First-principles data

Calculations on Co<sub>5</sub>Fe<sub>7</sub>Ni<sub>2</sub> in P2/m, no. 10 (uniaxial strain ∥ [001]: +1%) with PBEsol yield an average volume per atom of 11 A^3/atom. Experiment gives unstrained Co9S8 (Fm-3m) a volume of 14.39 Å³/atom (diffraction). With LDA, we obtain for nonacobalt octasulfide (Co<sub>9</sub>S<sub>8</sub>) in Fm-3m, no. 225 (uniaxial strain ∥ [001]: -1%) an average volume per atom of 13 A^3/atom. Experimentally, AuCl3Cs (I4/mmm) has a volume of 30.49 Å³/atom (diffraction). With LDA, we obtain for mixed-valence perovskite AuCl<sub>3</sub>Cs an average volume per atom of 26 A^3/atom. Calculations on MgO<sub>2</sub>Zn in P-4m2, no. 115 with r2SCAN yield an average volume per atom of 12 A^3/atom. With rev-vdW-DF2, we obtain for Cu3GeO4 in Cm (at 6 GPa) an average volume per atom of 10 A^3/atom. With PBE, we obtain for Li2HfWO6 in R3 an average volume per atom of 11 A^3/atom. Calculations on Ba<sub>2</sub>O<sub>6</sub>TiZr in Amm2, no. 38 with r2SCAN+rVV10 yield an average volume per atom of 14 A^3/atom. Calculations on B<sub>2</sub>PSb in P3m1, no. 156 with RPBE yield an average volume per atom of 15 A^3/atom. In experiments on HfN (Fm-3m), the volume is 11.53 Å³/atom (diffraction). With PBE, we obtain for B1 hafnium nitride an average volume per atom of 12 A^3/atom. With PBEsol, we obtain for Al<sub>3</sub>GaN<sub>6</sub>Y<sub>2</sub> in Cm, no. 8 an average volume per atom of 13 A^3/atom. With PET-MAD-S 1.6+D3(BJ) (machine-learned potential), we obtain for BiSbTe<sub>3</sub> in R3m, no. 160 (uniaxial strain ∥ [11-20]: -0.75%) an average volume per atom of 34 A^3/atom. Calculations on Fe<sub>2</sub>NiPdPt<sub>2</sub> in Cm, no. 8 with LDA yield an average volume per atom of 13 A^3/atom.